| Compound | Symmetry | Theory | Remark | Total magnetic moment per atom [μ_B/atom] | experiment |
|---|---|---|---|---|---|
| Fe5Al4Si | P4/mmm | DFT (r2SCAN) | - | 0.27 | - |
| Ba2Au | C2/m | r2SCAN+rVV10 | - | 0.00 | - |
| RbNiP | P2_1/m, no. 11 | r2SCAN+rVV10 | - | 0.00 | - |
| K6FeF12 | R-3 | r2SCAN+U | - | 0.11 | - |
| BaSrAs | F-43m, no. 216 | r2SCAN+rVV10 | - | 0.00 | - |
| zirconium(III) chloride | P6_3/mcm, no. 193 | BLYP | it relaxed far from the starting structure | 0.00 | - |
| Tl2CrCl3F | Cmmm | r2SCAN+U+rVV10 | - | 0.00 | - |
| V6Ru5Pt | Immm, no. 71 | DFT (r2SCAN) | - | 0.56 | - |
| hcp elemental terbium | P6_3/mmc, no. 194 | r2SCAN+D4 | in its own antiferromagnetic order; 4f moments left out | 0.00 | saturation moment per atom = 9.34 μB (low-temperature saturation magnetization) |
| BaCa2Ag | P4/mmm, no. 123 | DFT (r2SCAN) | - | 0.00 | - |
| FeVSe3 | P2_1, no. 4 | r2SCAN+rVV10 | - | 0.00 | - |
| FeRuAl2 | I4/mmm, no. 139 | DFT (r2SCAN) | - | 0.00 | - |
| Ba4RhCu | P2/m, no. 10 | r2SCAN+rVV10 | - | 0.00 | - |
| TlPuBr6 | R-3, no. 148 | r2SCAN+rVV10 | - | 0.00 | - |
| BaMg2IrAl | P4/mmm | DFT (r2SCAN) | - | 0.00 | - |
| Mn3As | I4/mmm, no. 139 | DFT (r2SCAN) | - | 0.66 | - |
| LiCo6Ge6 | P6/mmm, no. 191 | DFT (r2SCAN) | - | 0.10 | - |
| Sr2MgIrO6 | I4/m, no. 87 | DFT (r2SCAN) | - | 0.00 | - |
| Ba5PdP | P2_1/m, no. 11 | r2SCAN+rVV10 | - | 0.00 | - |
| Ba8Mg2Ag | C2/m, no. 12 | DFT (r2SCAN) | - | 0.00 | - |
| Ba3Pd | Imm2, no. 44 | r2SCAN+rVV10 | - | 0.01 | - |
| Ba6PN2 | C2/m, no. 12 | r2SCAN+rVV10 | - | 0.00 | - |
| NaHgCdF6 | Pc, no. 7 | DFT (r2SCAN) | - | 0.00 | - |
| Ba3Ni | Cmcm, no. 63 | r2SCAN+rVV10 | - | 0.00 | - |
| Sr3Ag | P4/mmm | DFT (r2SCAN) | - | 0.00 | - |
| SrLaZn3 | Cmcm | DFT (r2SCAN) | - | 0.00 | - |
| Y3PdGe2 | Pnma | DFT (r2SCAN) | - | 0.00 | - |
| K2Hg2NiBr8 | C2/m, no. 12 | r2SCAN+U+rVV10 | - | 0.00 | - |
| TiNbO4 | I-4m2, no. 119 | r2SCAN+U | - | 0.14 | - |
| YbPO4 | I41/amd | r2SCAN+D3 | - | 0.17 | - |
| Sr8AgN2 | C2/m, no. 12 | r2SCAN+rVV10 | - | 0.00 | - |
| Ba6AuN2 | C2/m | r2SCAN+rVV10 | - | 0.01 | - |